{"formula": "tin sulfide (SnS2)", "sg": "R-3m, No. 166", "case": "(0001) biaxial strain, ε∥ = +1.6%, ε⊥ = 0", "xc": "rev-vdW-DF2", "calculated lowest direct band-gap energy E_dir [eV]": 0.799, "experiment": "unstrained SnS2 (P-3m1): smallest direct gap = 2.88 eV (optical measurement)"}
{"formula": "silver titanium fluoride (Ag3TiF7)", "sg": "R3m, No. 160", "case": "uniaxial strain ∥ [11-20]: -1%", "xc": "HSE12s", "calculated lowest direct band-gap energy E_dir [eV]": 3.900}
{"formula": "CdSe", "sg": "R3m", "xc": "HSE", "calculated lowest direct band-gap energy E_dir [eV]": 1.509, "experiment": "CdSe (P63mc): band gap = 1.8 eV (0 K)"}
{"formula": "zinc-blende AlAs", "sg": "F-43m, No. 216", "case": "biaxial ε∥ = +1.5%, (110) plane", "xc": "HISS", "calculated lowest direct band-gap energy E_dir [eV]": 3.020, "experiment": "unstrained AlAs (F-43m): smallest direct gap = 3.02 eV (300 K)"}